Formula, Space group, Theory, Result, experiment
MnFeO4, Cmcm, r2SCAN+U, magnetic moment 0.50 μB per atom, -
Hf2Ge, #140, r²SCAN, bulk modulus 142 GPa, -
carbon dioxide (CO2), #205, r2SCAN+D4, magnetic moment 0.00 μB per atom, -
ilmenite magnesium metastannate, -, r²SCAN, electronic permittivity by r2SCAN 3.57, -
Gd4Zr3O12, P-1, r²SCAN, magnetic moment 0.00 μB per atom, -
YCo3, #166, r²SCAN, largest atomic moment 1.87 μB; magnetisation 0.80 T; size of the spin polarisation at Fermi level 51 %; lead of parallel spins over the best other order 62 meV per magnetic atom, "ordered moment = 0.4 μB (single crystal, for Co, polarised neutron diffraction), saturation moment per atom = 0.38 μB (crystalline, average Co moment)"
TlTaSe3, #186, r2SCAN+rVV10, density 7.70 g/cm³; energy above competing phases 54 meV/atom; cohesive energy 4.47 eV/atom; states at Fermi level 0.13 per eV per atom, -
iron disilicide (FeSi2), #63, r²SCAN, magnetic moment 0.00 μB per atom, -
LiAgO2, #22, r²SCAN, magnetic moment 0.00 μB per atom, -
LiNiCrF6, P42nm, r²SCAN, volume 10.6 Å³ per atom, -
bridgmanite (MgSiO3), Pnma, r²SCAN, formation energy -2.87 eV per atom, "formation enthalpy = -1445.1 kJ/mol (perovskite (orthorhombic), 298 K)"
Rb2PaTaSe6, P63/mmc, r2SCAN+rVV10, magnetic moment 0.00 μB per atom, -
NiAcF6, #12, r2SCAN+U, volume 12.6 Å³ per atom, -
Sr4Mn2Cr2O11, #107, r²SCAN, formation energy -2.65 eV per atom, -
Ba6PtI10, P-1, HSE, calculated least direct gap 2.96 eV, -
Na4Mg3Nb2O10, #1, r²SCAN, density 3.81 g/cm³; energy above competing phases 65 meV/atom; cohesive energy 5.29 eV/atom, -
RbFe2Cl6, #187, r2SCAN+U, largest atomic moment 3.88 μB; magnetisation 0.00 T; lead of parallel spins over the best other order -2 meV per magnetic atom, -
BaAg2SnS4, #23, "a Pourbaix diagram (r2SCAN+rVV10, with tabulated energies of ions and oxides)", "largest share of its atoms other than O and H that dissolve or leave as gas at pH 7 from −0.7 to 0.7 V 75 %; volume of the solids with oxygen that it turns into where it is least stable at pH 7 from −0.7 to 0.7 V, over its own 0.2; largest driving force to decompose in water at pH 7 from −0.7 to 0.7 V 1.96 eV per atom", -
FeMoTeO6, #18, r2SCAN+U, calculated band gap 1.75 eV, -
Cr3F7, #2, r2SCAN+U, density 3.72 g/cm³, -
PbSnS2, #11, r2SCAN+rVV10, density 6.40 g/cm³; energy above competing phases 11 meV/atom; cohesive energy 3.77 eV/atom, "PbSnS2 (teallite, GeS type, Pnma): density = 6.501 g/cm³ (298 K, X-ray diffraction)"
KSb(AsO4)2, P-3, r²SCAN, calculated band gap 3.27 eV, -
ordered Cs0.5K0.5H, #164, r2SCAN+rVV10, formation energy -0.26 eV per atom, -
RhTaO4, #109, an optimally tuned hybrid with spin-orbit coupling, calculated band gap 2.29 eV, -
HfPdGa, P-6m2, GGA-PBE, formation energy -0.66 eV per atom, -
YOs2O6, #11, r²SCAN, density 9.00 g/cm³; energy above competing phases 24 meV/atom; cohesive energy 6.04 eV/atom; states at Fermi level 0.34 per eV per atom, -
sodium ozonide (NaO3), #59, r2SCAN+rVV10, magnetic moment 0.00 μB per atom, -
ZrSe2S, #62, r²SCAN, density 4.94 g/cm³; energy above competing phases -13 meV/atom; cohesive energy 4.74 eV/atom, -
NaAgS, #70, GGA-PBE, density 3.77 g/cm³; cohesive energy 2.87 eV/atom, -
CaTiO3, R-3, r²SCAN, magnetic moment 0.00 μB per atom, -
YSnP2, P4/nmm, r²SCAN, magnetic moment 0.00 μB per atom, -
MgPd, P4/mmm, r²SCAN, formation energy -0.72 eV per atom, -